DFT results

## CsAuF6 (R-3m), +1% biaxial strain in the (0001) plane
SCAN+rVV10 results
volume: 17.7 Å³/atom

## fluorite-type PtSn2 (Fm-3m)
r²SCAN results
volume: 22.8 Å³/atom
experiment: volume = 22.19 Å³/atom (diffraction)

## monoclinic ZnSiPSb (Cc), (001) in-plane biaxial strain of -1.5%
r²SCAN results
volume: 22.4 Å³/atom

## orthorhombic Cd2PtO4 (Pbam)
GGA-PBEsol results
volume: 12.2 Å³/atom

## antiperovskite Ba3SnO (Pm-3m)
MACE-MPA-0 (machine-learned potential) results
volume: 33.2 Å³/atom
experiment: volume = 32.34 Å³/atom (diffraction)

## monoclinic Ag4TiTe2S2 (C2)
PET-OMat-S (machine-learned potential) results
volume: 26.1 Å³/atom

## RhPdAs (F-43m)
r²SCAN results
volume: 16.0 Å³/atom

## rhombohedral BaHfF6 (R-3m)
DFT-LDA results
volume: 14.4 Å³/atom